Calculated properties

| compound | space group | case | experiment | functional | result |
|---|---|---|---|---|---|
| AlGaY$_2$N$_4$ | P2/m, #10 | on the lattice of Y2ScAlN4 | - | DFT-r2SCAN | lowest optical phonon at the zone centre (negative if imaginary) -70.92 cm⁻¹ |
| Zn$_2$Ti Laves phase | - | +1.5% biaxial strain in the (0001) plane | unstrained Zn2Ti (P63/mmc): volume 15.19 Å³/atom (diffraction) | PET-OMat-S (machine-learned potential) | volume 15.5 Å³ per atom |